Calculated properties

r2SCAN run on bismuth iridium oxide Bi6IrO12 (space group R-3), (11-20) surface plane finished: surface formation energy = 0.3 J/m²
r2SCAN+rVV10 run on calcium manganese arsenide Ca2MnAs2 (space group Ibam) finished: calculated band gap = 1.3 eV
Meep, on r2SCAN run on Sr5Si2P (space group I4/mcm) finished: extinction ratio of the wire-grid polariser at a wavelength of 193 nm = 10.9 dB, 193 nm transmittance as a wire-grid polarizer = 23 %
Boltzmann equation in r2SCAN+rVV10 run on AlCdSbTe (space group R3m) finished: coherence fraction κ_C/(κ_P + κ_C) at room temperature from r2SCAN BTE calculations = 0.47 %, κ_ph anisotropy ratio (max/min, 300 K, r2SCAN-BTE) = 1.40, smallest principal value of the lattice thermal conductivity tensor at room temperature from r²SCAN with van der Waals interactions = 6.47 W/(m K), average phonon linewidth-to-frequency ratio at room temperature from the Boltzmann transport equation with r2SCAN = 1.01 %, average lattice thermal conductivity at room temperature from the Boltzmann transport equation with r2SCAN = 8.18 W/(m K)
perturbation theory (r2SCAN) run on magnesium cadmium oxide MgCd2O3 (space group Cmc21) finished: electronic relative permittivity ε_el provided to AMSET = 4.3
r2SCAN+U run on Rb2NaCrF6 (space group Fm-3m) (remark: the magnetic order is undecided) finished: largest site-resolved magnetic moment = 2.41 μ_B, μ_0M_s = 0.24 T, E(lowest non-FM order) − E(FM) = 0.0 meV per magnetic atom
derived from AMSET without the carriers' screening of phonons (r2SCAN's bands fitted to HSE06's, with spin-orbit coupling), and from the phonons' Boltzmann equation (r2SCAN+rVV10) run on lead thiohypodiphosphate (space group P21/c) finished: maximum p-type thermoelectric figure of merit at 600 K (κ_L scaled from 300 K) = 0.438
HSE06+D3 run on SbSiTe3 (space group R-3) finished: calculated E_g^dir = 0.71 eV, calculated band gap with SOC = 0.42 eV, mass density = 5.94 g/cc, decomposition energy (negative if stable) = -22 meV/atom; vs expt.: band gap 0.6 eV (powder, optical absorption edge)
r2SCAN+U run on Na3Cu2FeO6 (space group C2/m) finished: mass density = 4.70 g/cc, decomposition energy (negative if stable) = 30 meV/atom
r2SCAN run on NiGeO3 (space group R-3) finished: bulk modulus = 218 GPa
HSE06 run on orthorhombic yttrium monoaluminate finished: calculated E_g^dir = 7.35 eV
HSE06 run on lithium nickel vanadate (space group Imma) (remark: without scattering by spins) finished: κ_lat (a axis, 300 K, HSE06 BTE) = 8.15 W/(m K), κ_L along b at room temperature (BTE, HSE06) = 5.02 W/(m K), lattice thermal conductivity along the c axis at room temperature (BTE, HSE06) = 6.83 W/(m K), direction-averaged LTC in the isotopically pure limit at room temperature (phonon BTE at the HSE06 level) = 6.71 W/(m K), lattice thermal conductivity (LTC) along the highest-LTC direction, HSE06-BTE, 300 K = 8.15 W/(m K)
Boltzmann equation in r2SCAN+rVV10 run on cadmoselite (cadmium(II) selenide) finished: coherence fraction κ_C/(κ_P + κ_C) at room temperature from r2SCAN BTE calculations = 1.17 %, κ_lat anisotropy (most conductive over least conductive direction) at room temperature in r2SCAN with a dispersion correction = 1.12, smallest principal value of the lattice thermal conductivity tensor at room temperature from r²SCAN with van der Waals interactions = 5.11 W/(m K), mean relative phonon linewidth at room temperature (dispersion-corrected r2SCAN) = 2.7 %, average lattice thermal conductivity at room temperature from the Boltzmann transport equation with r2SCAN = 5.32 W/(m K); vs expt.: thermal conductivity 9 W/(m K) (300 K, approximate)
HSE06+D3 run on bismuth tin telluride Bi4SnTe7 (space group P-3m1) finished: calculated band gap = 0.6 eV
r2SCAN run on LiSc3Rh4 intermetallic (space group R-3m), (01-18) surface plane finished: surface formation energy = 1.8 J/m²
r2SCAN run on barium bismuth oxide Ba3BiO (space group Pm-3m), (110) surface plane finished: work function φ = 2.5 eV
r2SCAN+rVV10 run on cadmium zinc selenide Cd2ZnSe3 (space group Cc), (101) surface plane finished: surface formation energy = 0.5 J/m²
r2SCAN run on MoRh5 intermetallic (space group P-62m) finished: magnetic moment = 0.0 μB/atom
r2SCAN run on ZrPd6Cu intermetallic (space group P4/mmm), (100) surface plane finished: surface formation energy = 1.7 J/m²
r2SCAN run on Pr2Rh2Cu intermetallic (space group Cmce), (110) surface plane finished: work function φ = 3.2 eV
r2SCAN run on cubic perovskite rubidium calcium trifluoride finished: magnetic moment = 0.0 μB/atom
r2SCAN run on yttrium selenide Y4Se3 (space group Cmmm) finished: intraband plasma energy at the r2SCAN level = 2.98 eV, r2SCAN square-wire resistivity ρ (w = 8 nm, T = 300 K) = 83.3 μΩ·cm, phonon contribution to the resistivity at 77 K (Ziman formula, r2SCAN meta-GGA) = 13.09 μΩ·cm, τ_Drude (300 K, r2SCAN) = 8.0 fs, r2SCAN phonon-limited TCR at room temperature = 0.350 % per K, resistivity anisotropy ρ_max/ρ_min (r2SCAN) = 1.19
r2SCAN run on HoFeO3 (space group Pnma) finished: modulus of elasticity in shear = 90 GPa, modulus of elasticity = 234 GPa
r2SCAN run on YMgCd intermetallic (space group P-62m), (10-10) surface plane finished: surface formation energy = 1.1 J/m²